Calculated properties

Compound, Space group, Case, Method, Result, lab value
ZrPbF₆, C2/m, -, DFT (r2SCAN), magnetic moment per atom 0.00 μB per atom, -
"beryllium-doped BAs with a dopant concentration of 10^19.36 cm⁻³, annealed at 700 °C after growth at 900 °C, an anion share of 0 and a hydrogen partial pressure of 10^−1 bar", -, -, VASP (PBEsol with hybrid band edges), log10 of the hole concentration in cm⁻³ 19.36; acceptor ionization energy 0.0474 eV; log10(compensating charge concentration [cm^-3]) 12.11; common logarithm of the solubility per cubic centimeter 19.22; chemical-potential supersaturation 0.0662 eV, -
"Si: silicon with 1 F, 3 Si and 1 H added, in charge state +2, structure 0fe618", -, -, DFT (r2SCAN), energy difference ΔE with respect to the starting configuration -0.31 eV, -
Al₂YSi₂, P3̄m1, -, DFT (r2SCAN), average volume per atom 20.0 Å³/atom, volume 20.06 Å³/atom (diffraction)
threefold vacancy beside Sn in polar HfO2 at Δμ(O) = −2 eV, -, -, "VASP (HSE06 single points, Freysoldt)", trap depth of the first electron 3.30 eV; optical ionisation energy of the first captured electron 4.88 eV; BE 0.129 eV, -
IrOs₂Re₂, R3̄m, -, DFT (r2SCAN), magnetic moment per atom 0.00 μB per atom, -
CsCl-type FeSi, -, -, DFT (r2SCAN), average volume per atom 10.1 Å³/atom, -
NaInP2O7, P21/c, -, DFT (r2SCAN), magnetic moment per atom 0.00 μB per atom, -
LaNaO₂, I4₁/amd, -, DFT (r2SCAN), self-trapping energy EST of a hole 0.13 eV; separation between the STH level and the top of the valence band 1.57 eV, -
H|Ge2Si1|H at −0.7% strain with 5×10¹² electrons per cm², -, -, "VASP (PBE, rigid bands)", Stark contribution to the band-gap shift 61 meV; gate voltage Vg 1.53 V; capacitance equivalent thickness 1.79 nm, -
CsH, Pm3̄m, -, r2SCAN+rVV10, crystallographic density Dx 4.17 g/cc; formation energy with respect to competing phases -80 meV/atom; atomisation energy per atom 1.86 eV per atom, "CsH (Fm-3m): density 3410 kg/m³ (298 K), cohesive energy 82 kcal/mol"
Ag(100)|MgO|MgO|NiO at −0.4% strain, -, -, our DFT code (PBE), electron work function 4.18 eV; ordering energy 136 meV; film stress–thickness product -0.699 N/m; work of separation per unit area 0.402 J/m^2, -
ZnS, C2/m, -, DFT (r2SCAN), heat of formation -0.94 eV per atom, ZnS (phase not stated): formation enthalpy -206 kJ/mol (298 K)
Be₂SrN₂, I4/mcm, "V_N (q = 0), N-rich conditions", DFT (r2SCAN), formation energy 4.95 eV, -
Cd₂HgCl₆, P1̄, -, r2SCAN+D4, magnetic moment per atom 0.00 μB per atom, -
"OV⁰ in 3C-SiC with back Ge+Ge+Ge at (+2, +2, −1)% strain", -, -, "VASP (PBE, k-mesh)", ZPL 0.8682 eV; Huang–Rhys parameter S 1.00; z component of the Stark dipole -1.03 D, -